Simulation summary

monoclinic V₄CoRh₅Pt₂ (C2/m); optPBE-vdW; V/N 13.8 Å³/atom
In3S4 (Fd-3m); HSE06; V/N 24.1 Å³/atom; vs experiment: volume 22.02 Å³/atom (diffraction)
trigonal Mg₂ScPd₂ (P-3m1); PET-OMAD-S (machine-learned potential); V/N 19.1 Å³/atom
Zn2Hg3STe4 (Cm); PET-OMat-S (machine-learned potential); V/N 32.0 Å³/atom
orthorhombic RbLiCdS₂ (F222); HSE06; V/N 24.7 Å³/atom
monoclinic BaAuFeF₆ (C2); HSE06 (remark: doubtful: two programs disagree under PBEsol); V/N 17.7 Å³/atom
trigonal InSiTe₃ (P-31m); vdW-DF2; V/N 36.0 Å³/atom
cubic BaMnIn₃ (Pm-3m); r2SCAN+rVV10; V/N 27.3 Å³/atom